First-principles data

* B2 ruthenium aluminide, -3% uniaxial strain along [001]: DFT (LDA) cell volume per atom 12.8 Å^3/atom [experimental value: unstrained RuAl (Pm-3m): volume 13.39 Å³/atom (diffraction)]
* SI₂ (sulfur diiodide) (P4₂/mnm, tetragonal): rev-vdW-DF2 cell volume per atom 37.0 Å^3/atom
* zinc-blende gallium phosphide (F4̄3m, cubic): DFT (LDA) cell volume per atom 19.6 Å^3/atom [experimental value: volume 20.24 Å³/atom (diffraction)]
* ZrCrCN (Cm, monoclinic): DFT-PBE cell volume per atom 10.8 Å^3/atom
* L12 HfAl3 (Pm-3m): DFT-r2SCAN cell volume per atom 16.7 Å^3/atom
* Ti2V2Si3Ge (Pm), +1% uniaxial strain along [010]: DFT-r2SCAN cell volume per atom 14.2 Å^3/atom
* CsCl-type RuTi, +3% uniaxial strain along [001]: DFT (LDA) cell volume per atom 14.1 Å^3/atom [experimental value: unstrained RuTi (Pm-3m): volume 14.42 Å³/atom (diffraction)]
* MoP2 (C2/m): DFT-PBEsol cell volume per atom 14.3 Å^3/atom
* ordered SnS₀.₂Se₀.₈ (R3̄m, rhombohedral): DFT-PBEsol cell volume per atom 25.8 Å^3/atom
* SnSi7 (I-42m): r²SCAN+rVV10 cell volume per atom 21.6 Å^3/atom
* L12 Pt₃Mn: optB88-vdW cell volume per atom 15.2 Å^3/atom [experimental value: volume 14.80 Å³/atom (diffraction)]
* AgGaSeTe (Cm), -2.4% uniaxial strain along [001]: DFT-r2SCAN cell volume per atom 23.2 Å^3/atom